[LDA] PtN2O2 (R-3m), at a pressure of 3 GPa: calculated band-gap energy = 1.58 eV
[r2SCAN0] platinum ditelluride (PtTe2) (Fd-3m): calculated band-gap energy = 1.00 eV [experimental value: PtTe2 (layered 1T, P-3m1): band gap 0.5 eV (monolayer, scanning tunneling spectroscopy)]
[HSE06] In3AlN4 (Amm2): calculated band-gap energy = 1.23 eV
[r2SCANh] ordered Si0.5Ge0.5 (Fmmm), under biaxial strain of -0.5% in the (001) plane: calculated band-gap energy = 0.52 eV [experimental value: Si0.5Ge0.5 (alloy, amorphous): optical gap 1.43 eV (film, hydrogenated a-Si,Ge:H, about 50 at.% Ge, magnetron sputtered, Tauc plot)]
[PBEsol] ordered Sr0.5Ca1.5Ga (P4mm): calculated band-gap energy = 0.00 eV
[mBEEF] famatinite Cu3SbS4 (I-42m), uniaxial [100] strain of -2%: calculated band-gap energy = 0.00 eV [experimental value: unstrained Cu3SbS4 (famatinite, I-42m): band gap 0.74 eV (298 K)]
[rev-vdW-DF2] ZnTe (P42/mnm): calculated band-gap energy = 1.00 eV [experimental value: ZnTe (F-43m): band gap 2.26 eV (bulk)]
[HSE06] AlGaPd (F-43m): calculated band-gap energy = 0.00 eV
[HSE06] ZrO2 (C2/m): calculated band-gap energy = 5.74 eV [experimental value: ZrO2 (phase not stated): band gap 5.8 eV]
[LDA] calcium monoaluminate (CaAl2O4) (P21/m), under biaxial strain of +1.6% in the (001) plane: calculated band-gap energy = 5.07 eV
[HSEsol] ZnW3 (Pm-3n): calculated band-gap energy = 0.00 eV
[PBEsol+D3] BaCaTe2 (R-3m): calculated band-gap energy = 1.52 eV
[r2SCAN] Y2HfTi3Ir4 (C222), -1.6% uniaxial strain along [100]: calculated band-gap energy = 0.00 eV
[MS2] ZnAuTi (P-3m1), fixed TiRhZn cell: calculated band-gap energy = 0.00 eV
[PBEsol] AgCoV4 (P4/mmm), fixed Ti4CoAg cell: calculated band-gap energy = 0.00 eV
[PBEsol] Zn2Hg4S3Se3 (P3m1): calculated band-gap energy = 0.00 eV
[mBEEF] ordered Hf0.25Zr0.75Se1.5Te0.5 (P3m1), +1.5% (0001) biaxial strain, out-of-plane dimension fixed (remark: doubtful: so small a gap may close between the k-points): calculated band-gap energy = 0.05 eV
[r2SCAN+rVV10] K3MgCoBiO6 (C2): calculated band-gap energy = 0.67 eV
[GW (G0W0@r2SCAN)] AlAuScLi (F-43m): calculated band-gap energy = 0.65 eV
[HSE06] TiSc2N2 (R-3m): calculated band-gap energy = 0.00 eV
[HSE06] Rb2SeCl6 (Fm-3m): calculated band-gap energy = 3.41 eV
[HISS+SOC] NiHf2La (P4/mmm): calculated band-gap energy = 0.00 eV
[TASK] KPN2 (Fd-3m): calculated band-gap energy = 4.79 eV
[r2SCAN] Tl2MgCa (Fm-3m): calculated band-gap energy = 0.00 eV
[HSE06] Mg2SrS3 (P-3m1), fixed CaMg2S3 cell: calculated band-gap energy = 3.31 eV
[HISS] Pd3Nb2Ta (P4/mmm): calculated band-gap energy = 0.00 eV
[PBEsol] NbNi2 (Immm), +2.4% biaxial strain in the (001) plane: calculated band-gap energy = 0.00 eV
[HSE12s] AlLuLa2O6 (R-3): calculated band-gap energy = 6.47 eV
[DD-RSH-CAM] ordered In0.5Ga0.5BN2 (I-42m): calculated band-gap energy = 3.71 eV
[r2SCAN0] ordered Mg0.5Zn0.5O (P3m1), +2% (0001) biaxial strain, out-of-plane dimension fixed: calculated band-gap energy = 4.26 eV [experimental value: Mg0.5Zn0.5O (alloy, P63mc): band gap 4.5 eV (film)]
[sX-LDA] chalcopyrite magnesium silicon arsenide, under biaxial strain of -1% in the (110) plane: calculated band-gap energy = 1.47 eV [experimental value: unstrained MgSiAs2 (I-42d): optical gap 1.83 eV (at an unstated temperature)]
[LDA] ZrTa2Si6 (C222): calculated band-gap energy = 0.00 eV